DFT results

Crystal & Symmetry & System & Method & Atomic volume [A^3/atom] & experimental value \\
\hline
ordered Hf$_{0.5}$Ti$_{0.5}$Si & P2$_1$/m & - & PET-OMat-S (machine-learned potential) & 16.1 & - \\
ordered Cd$_{0.8}$Hg$_{0.2}$Te & Imm2 & under uniaxial strain of +0.5% in the [100] direction & Stillinger-Weber (force field) & 34.0 & - \\
strontium pyrotantalate & Fd-3m & - & PBE & 14.1 & Sr2Ta2O7 (Cmc21): volume 13.84 Å³/atom (diffraction) \\
Ba3Sn2TiO9 & P4/mmm & -1.6% biaxial strain in the (100) plane & r2SCAN & 13.4 & - \\
TaVC2 & P-6m2 & at 3 GPa & PBE & 10.0 & - \\
HgZnS2 & P3m1 & - & LDA & 21.5 & - \\
MgHfP₂ & R3̄m & - & LDA & 17.8 & - \\
octalithium stannate & R-3 & - & SevenNet-l3i5+D3(BJ) (machine-learned potential) & 8.7 & volume 8.77 Å³/atom (diffraction) \\
Ruddlesden–Popper bilayer strontium ruthenate & I4/mmm & -1.5% (100) biaxial strain & PET-OMat-S (machine-learned potential) & 13.2 & unstrained Sr3Ru2O7 (I4/mmm): volume 12.96 Å³/atom (diffraction) \\
calcite-type zinc carbonate & - & +1.6% (0001) biaxial strain & PBEsol & 9.5 & unstrained ZnCO3 (R-3c): volume 9.39 Å³/atom (diffraction) \\
titanium orthosilicate & Cmmm & under uniaxial strain of +1.5% in the [001] direction & revPBE & 9.6 & - \\
Ti4Cr2AlSn & R-3m & - & vdW-DF-C09 & 15.3 & - \\